Calculated properties

| Formula | Symmetry | Case | Method | Remark | Result | experiment |
|---|---|---|---|---|---|---|
| ThNi | Pnma | (101) facet | r²SCAN | - | ΔE_ads of undissociated NH3 at the r²SCAN level -0.85 eV | - |
| SrAg4In8 | I4/mmm | (310) facet | r²SCAN | - | surface formation energy 0.57 J/m^2 | - |
| wurtzite InSb | - | - | QSGW | - | calculated band-gap energy 0.43 eV | InSb (sphalerite, F-43m): band gap = 0.17 eV (300 K, direct) |
| HgAu2GeSeS3 | Cm | - | HSE06 | - | net magnetization 0.00 μB per atom | - |
| Sr3Ga2O6 | I4/mmm | - | r²SCAN | - | density 5.52 g cm⁻³; decomposition energy (negative if stable) 15 meV per atom; cohesive energy (E_coh) 5.18 eV/atom | - |
| β-V2O(PO4) | I4_1/amd | (112) facet | r²SCAN | - | work function 4.30 eV | - |
| Bi3O2Se3 | I4/mmm | C in an interstitial position | a hydrogen-like model (on r2SCAN+rVV10's band mass) | a hydrogen-like estimate | EC − ED 0.00 eV | - |
| TiCuGe | Pnma | neutral missing Ti atom | r²SCAN | - | change in total supercell magnetisation on introducing a vacancy 0.00 μ_B | - |
| TiNbC | P3m1 | - | r²SCAN | - | net magnetization 0.23 μB per atom | - |
| MoTe2 | Pmn2_1 | nonmagnetic calculation | r²SCAN | - | mean atomic volume 27.6 Å³/atom | MoTe2 (P63/mmc): volume = 24.96 Å³/atom (diffraction) |
| Mg4TeSe3 | R3m | - | r2SCAN+rVV10 | - | mean atomic volume 27.7 Å³/atom | - |
| CuIn2AsTe2 | I-4m2 | - | HSE06+D3 | - | calculated smallest direct gap 0.79 eV; calculated fundamental gap including spin–orbit effects 0.58 eV; density 6.07 g cm⁻³; decomposition energy (negative if stable) 3 meV per atom | - |
| Mg2Ge3O8 | P6_3mc | - | derived from HSE06, and from the study of self-trapping (r2SCAN+rVV10, with the carrier's self-interaction removed), with any spin-orbit correction | - | calculated energy gap, corrected for any spin-orbit coupling, minus the depth of the self-trapped hole (STH) state measured from the VBM 2.56 eV | - |
| Cd16MnSi15N32 | P1 | - | r²SCAN | - | formation enthalpy -0.68 eV/atom | - |
| ZnIn17Al18P36 | Pm | - | r2SCANh | - | net magnetization 0.00 μB per atom | - |
| MgRu5Ga6 | Immm | (001) facet | r²SCAN | - | surface formation energy 1.69 J/m^2 | - |
| Fe5Pt3 | Cmmm | - | PBEsol | - | shear modulus G 80 GPa; Young's modulus of elasticity 212 GPa | - |
| TiPt8 | I4/mmm | - | r2SCAN+rVV10 | - | formation enthalpy -0.49 eV/atom | - |
| defect chalcopyrite ZnAl2Te4 | - | - | r2SCAN+rVV10 | - | formation enthalpy -0.55 eV/atom | - |
| As2Te2Se | R-3m | - | HSE06 | - | calculated smallest direct gap 0.76 eV | - |
| Po(NS)(NS2)7(AsF6)8 | Cm | - | rev-vdW-DF2 | - | calculated band-gap energy 1.03 eV | - |
| Fe2Pt | I4/mmm | (110) facet | r²SCAN | - | surface formation energy 2.28 J/m^2 | - |
| YMgGa | P-62m | (11-21) surface | the study of adsorption in HSE06+D4 (starting from r2SCAN's structures) | - | HSE06+D4 adsorption energy of chlorine -3.08 eV | - |
| Sc16HfCo24Ir7 | C2/m | - | r²SCAN | - | net magnetization 0.00 μB per atom | - |